DFT results

Ta5Pd [P-1] by PBEsol → volume 17.2 Å³/atom
Ca2IrO4 [Cmmm] by r²SCAN → volume 14.3 Å³/atom [measured: Ca2IrO4 (P-62m): volume = 11.70 Å³/atom (diffraction)]
intermetallic Ni7Al [I4/mmm] by r²SCAN → volume 10.8 Å³/atom
Ga4AlP4Sb [Cm] by SevenNet-l3i5 (machine-learned potential) → volume 22.4 Å³/atom
Mg3Se2S [Pm] by HSE06 → volume 25.0 Å³/atom
Cs2TaBr3ClI2 [Fmm2] by HSE12s → volume 39.5 Å³/atom
TiAsS4 [P2/m] by rev-vdW-DF2 → volume 19.8 Å³/atom
intermetallic MgCo4Sn6 [I-42m] by SevenNet-l3i5 (machine-learned potential) → volume 18.8 Å³/atom
zinc hafnium oxide (Zn2HfO4) [C2/m] by MS-B86bl → volume 13.0 Å³/atom
AlGa3S4I4 [Cm] by rVV10 → volume 29.6 Å³/atom
SnTe [Pnma] by r2SCAN+rVV10 → volume 32.3 Å³/atom [measured: SnTe (Fm-3m): volume = 31.11 Å³/atom (diffraction)]
CsSbF4 [C2] by PBEsol → volume 21.7 Å³/atom [measured: CsSbF4 (Pbam): volume = 20.03 Å³/atom (diffraction)]